First-principles data

Within r2SCAN, BaLa$_3$As$_3$S (space group Pmmn, No. 59) is found to have an average volume per atom of 30.6 Å³ per atom.

SrW$_5$Si (space group I4/mmm, No. 139) was studied in r2SCAN, where its average volume per atom equals 19.1 Å³ per atom.

SrSiH$_6$ (space group C2/c, No. 15) was studied in r2SCAN, where its average volume per atom equals 9.7 Å³ per atom.

Within r2SCAN+rVV10, ScTaF$_8$ (space group P2$_1$, No. 4) is found to have an average volume per atom of 11.7 Å³ per atom.

Within r2SCAN, MgIn2Ga (space group Cmce) is found to have an average volume per atom of 22.8 Å³ per atom.

ilmenite AgSbO3 (space group R-3) was studied in r2SCAN, where its average volume per atom equals 13.8 Å³ per atom. Measurements on AgSbO3 (Fd-3m) find a volume of 13.44 Å³/atom (298 K, diffraction).

Within r2SCAN, Cu2IrO4 (space group P-1) is found to have an average volume per atom of 12.1 Å³ per atom.

ReFe$_4$ (space group Fmmm, No. 69) was studied in r2SCAN, where its average volume per atom equals 12.5 Å³ per atom.

RuIrO5 (space group P4/nmm) was studied in r2SCAN+rVV10, where its average volume per atom equals 13.0 Å³ per atom.

Rh$_5$As$_4$P (space group Pnma, No. 62) was studied in r2SCAN+rVV10, where its average volume per atom equals 15.2 Å³ per atom.

Within r2SCAN+U, BaMnCrO$_6$ (space group P6$_3$mc, No. 186) is found to have an average volume per atom of 13.8 Å³ per atom.

Within r2SCAN, SrNi$_2$C$_2$ (space group Pm, No. 6) is found to have an average volume per atom of 15.6 Å³ per atom.

Within r2SCAN+U, Hf2TiO5 (space group C2/m) is found to have an average volume per atom of 13.2 Å³ per atom.

Within r2SCAN+U, Rb$_{13}$Fe$_{17}$O$_{32}$ (space group P1, No. 1) is found to have an average volume per atom of 17.2 Å³ per atom.

Within r2SCAN+U, ZnPtCrO$_3$ (space group R3m, No. 160) is found to have an average volume per atom of 11.4 Å³ per atom.

BiSbSe$_4$ (space group R$\bar{3}$m, No. 166) was studied in r2SCAN+rVV10, where its average volume per atom equals 27.1 Å³ per atom.

Within r2SCAN+rVV10, HfTiSbSe6 (space group C2/m) is found to have an average volume per atom of 25.1 Å³ per atom.

Within r2SCAN+rVV10, Zn2InCrS5 (space group Pc) is found to have an average volume per atom of 20.7 Å³ per atom.

Within r2SCAN+U, CuCoInO$_4$ (space group P1, No. 1) is found to have an average volume per atom of 11.5 Å³ per atom.

Mn$_2$Co$_4$SiAs (space group P4/mmm, No. 123) was studied in r2SCAN, where its average volume per atom equals 11.3 Å³ per atom.

MnNb$_4$Te$_4$ (space group Ibam, No. 72) was studied in r2SCAN+rVV10, where its average volume per atom equals 26.4 Å³ per atom.

EuPtTiTe$_5$ (space group C2/m, No. 12) was studied in r2SCAN, where its average volume per atom equals 31.5 Å³ per atom.

Within r2SCAN, ReMnC (space group P6$_3$mc, No. 186) is found to have an average volume per atom of 10.4 Å³ per atom.

La2CoSb3 (space group P4/nmm) was studied in r2SCAN+rVV10, where its average volume per atom equals 27.6 Å³ per atom.

AgAsSe$_3$ (space group P2$_1$, No. 4) was studied in r2SCAN+rVV10, where its average volume per atom equals 25.2 Å³ per atom.

Br3F5 (space group Cm) was studied in r2SCAN+rVV10, where its average volume per atom equals 17.7 Å³ per atom.

Within r2SCAN, In$_4$C (space group P$\bar{1}$, No. 2) is found to have an average volume per atom of 24.4 Å³ per atom.

ScInS$_2$ (space group P2$_1$/m, No. 11) was studied in r2SCAN+rVV10, where its average volume per atom equals 23.4 Å³ per atom.

Ca$_3$ScAlSb$_4$ (space group P$\bar{4}$3n, No. 218) was studied in r2SCAN, where its average volume per atom equals 29.3 Å³ per atom.

Within r2SCAN, Ti$_5$Cu$_8$Ga$_3$ (space group Pm$\bar{3}$m, No. 221) is found to have an average volume per atom of 13.6 Å³ per atom.

Within r2SCAN+rVV10, HfRuTaO$_7$ (space group P2$_1$/c, No. 14) is found to have an average volume per atom of 11.3 Å³ per atom.

Within r2SCAN, VNi$_9$In$_2$ (space group P4/mmm, No. 123) is found to have an average volume per atom of 12.1 Å³ per atom.